First-principles data

Al3Cu4 in I4/mmm, -1% [001] uniaxial strain by r²SCAN → calculated band gap 0.0 eV [measured: unstrained Al3Cu4 (monoclinic): band gap = 0 eV (metallic, no gap)]
GdCoGe3 in Pmn21 by r²SCAN → volume 18 Å³ per atom
Ni7Cu2 in P-31m by LDA (VWN) → net moment 0.4 μB per atom
Nb3W6Mo2 in C2/m by PET-OMat-S (machine-learned potential) → energy of formation -0.1 eV per atom
HfTiAsB in P63mc by PBEsol → elastic constant C33 279.1 GPa, elastic constant C44 142.7 GPa, Poisson's ratio (Hill average) 0.257, longitudinal speed of sound in a polycrystal 5.655 km/s, transverse speed of sound in a polycrystal 3.236 km/s, elastic Debye temperature 433.1 K
RhNiCu3Al5 in P4mm, -2% biaxial strain in the (100) plane by HSEsol → calculated band gap 0.0 eV
InGaAl8As4Sb6 in Pm by TPSS (remark: doubtful: it includes the strain energy of another functional's geometry) → energy of formation -0.2 eV per atom
MgAg2SiOSe3 in Cm by r²SCAN → volume 21 Å³ per atom
Mn3SnGe2 in P6/mmm by PBEsol+SOC → density of states within about 0.2 eV of the Fermi level 0.504 states/eV per atom, largest spin moment on one atom 1.988 μB, largest orbital moment on one atom, in size 0.027 μB
TiCuAgF8 in P3m1, at 12 GPa by r²SCAN → change in volume -9.539 %
RbLaSe2 in R-3m by HSE06 → volume 34 Å³ per atom [measured: volume = 33.60 Å³/atom (153 K, diffraction)]
Cs2CdPbO4 in P1 by r²SCAN → density 7.397 g/cm³, mean distance to the nearest neighbour 2.402 Å, lattice constant a 7.073 Å, lattice constant b 7.888 Å, lattice constant c 9.333 Å